First-principles data

- Bi2WO6 [Aea2]: HSE calculated least direct gap 3.31 eV, calculated band gap with spin-orbit coupling 3.31 eV
- CsN3·H2O [Pnma]: HSE calculated least direct gap 5.51 eV
- BaAgCu3S3 [Cmcm]: HSE calculated least direct gap 1.73 eV
- triclinic tantalum niobium oxide (TaNb₃O₁₀) [P1]: HSE calculated least direct gap 4.33 eV
- orthorhombic BiCuSCl₂ [Cmc2₁]: HSE calculated least direct gap 1.67 eV, density 5.53 g/cm³, energy above competing phases 27 meV/atom; vs experiment: BiCuSCl2 (Cmcm): optical gap 1.25 eV (at an unstated temperature, by diffuse reflectance, on a polycrystalline sample)
- CaMgGe [P4/nmm]: HSE calculated least direct gap 0.54 eV
- malayaite (CaSnSiO₅): r²SCAN calculated least direct gap 4.32 eV
- trigonal Zn₂P₂Se₆ [P3̄1m]: HSE calculated least direct gap 2.14 eV
- tetragonal rubidium potassium selenide (RbKSe) [P4/nmm]: HSE calculated least direct gap 2.83 eV
- triclinic thallium molybdenum oxide (Tl₂MoO₄) [P1̄]: HSE calculated least direct gap 4.29 eV, calculated band gap with spin-orbit coupling 3.98 eV
- monoclinic ZnAsP [P2₁]: HSE calculated least direct gap 2.29 eV, density 4.19 g/cm³, energy above competing phases 58 meV/atom
- orthorhombic potassium copper oxide (KCuO₂) [Cmcm]: r2SCAN+rVV10 calculated least direct gap 1.66 eV
- SrS2 [C2/c]: r²SCAN calculated least direct gap 1.75 eV
- Na2PtO2 [Immm]: HSE calculated least direct gap 3.26 eV
- orthorhombic Hg₃GeF₆ [Cmmm]: HSE calculated least direct gap 2.37 eV
- orthorhombic rubidium lithium chloride (RbLi₃Cl₄) [Pmmm]: HSE calculated least direct gap 6.40 eV